Within PBE+U, CoNi5O8 [F-43m] is found to have a largest on-site spin moment of 3.040 μB.

MgZnO2 [P3m1] was studied in PBE+U, where its calculated lowest direct band-gap energy E_dir equals 2.263 eV. Experimentally, MgZnO2 (alloy, P63mc) has a band gap of 4.5 eV (film).

RuBiO3 [Pm-3m] was studied in DFT-PBEsol, where its calculated band-gap energy equals 0.00 eV.

KCuInS3 [Imm2] was studied in PET-MAD-S 1.6 (machine-learned potential), where its formation energy per atom equals -0.55 eV atom⁻¹.

rhombohedral barium titanate was studied in GW (G0W0@PBE), where its calculated lowest direct band-gap energy E_dir equals 4.739 eV. Measurements on BaTiO3 (P4mm) find a smallest direct gap of 3.05 eV (298 K, optical absorption).

Li2TiTeO6 [Pmm2] was studied in CHGNet 0.3.0 (machine-learned potential), where its incompressibility equals 92 GPa.

Within WC, wurtzite lithium fluoride is found to have a calculated band-gap energy of 7.58 eV. When LiF (Fm-3m) is measured, the band gap is 13.6 eV (direct, at zone centre).

Within DFT (LDA), InGaSb2N4 [Pm] is found to have a density of electronic states g(E) within roughly 0.2 eV on either side of the Fermi level of 0.099 states/eV per atom.